crystal; space group; case; theory; mean atomic volume [Å³ per atom]; lab value
InAlLaN3; P3m1; -; PET-MAD-S 1.6 (machine-learned potential); 13; -
RhGe; Pnma; +2.4% uniaxial strain along [100]; GGA-PBEsol; 15; unstrained RhGe (Pnma): volume = 15.01 Å³/atom (diffraction)